DFT results

1. BaIrPtO6 (P312, #149), (0001)-plane biaxial strain: +1%: M06-SX calculated electronic band gap 1.47 eV
2. Y3NbO7 (Cmcm, #63), (001) in-plane biaxial strain of +2.4%, no out-of-plane cell relaxation: PBE0 calculated electronic band gap 5.18 eV
3. C3H3IN2O3 (P21/m, #11): RS-DDH calculated electronic band gap 5.42 eV
4. Sr2CuInO3S (P4/nmm): SG4 calculated electronic band gap 0.79 eV; vs expt.: band gap 2.29 eV (powder, diffuse reflectance)
5. CoIn4Cu5 (P3m1), on the lattice of CoAg4Cu5: DFT (r2SCAN) calculated electronic band gap 0.00 eV
6. TiV2NiSi2 (R-3m, #166), (0001)-plane biaxial strain: -1.5%: DFT (PBEsol) calculated electronic band gap 0.00 eV
7. CuNi5Mn2 (I4/mmm, #139): DFT (r2SCAN) calculated electronic band gap 0.00 eV
8. Cu6Ge (R-3m, #166), pressure: 4 GPa: mBEEF calculated electronic band gap 0.00 eV
9. LuNiGa5 (P4/mmm, #123), (001)-plane biaxial strain: +3%: DFT (PBEsol) calculated electronic band gap 0.00 eV
10. ZrSnPt2Se8 (Pm, #6): DFT (LDA) calculated electronic band gap 0.59 eV
11. Ca2ScFe3O8 (Cm, #8): hybrid DFT (HSE06) calculated electronic band gap 2.01 eV
12. LiScZrCoCu2Al3 (Pm, #6): hybrid DFT (HSE06) calculated electronic band gap 0.00 eV